| formula | space group | measured | method | result |
|---|---|---|---|---|
| alpha-cobalt metal | P6_3/mmc | ordered moment 1.71 μB (powder, for Co) | r2SCAN+D3 | spin moment of Co 1.88 μB |
| Rb5Li6B11O22 | C2 | volume 12.34 Å³/atom (153 K, diffraction) | GGA-PBE | volume 12.9 Å³/atom |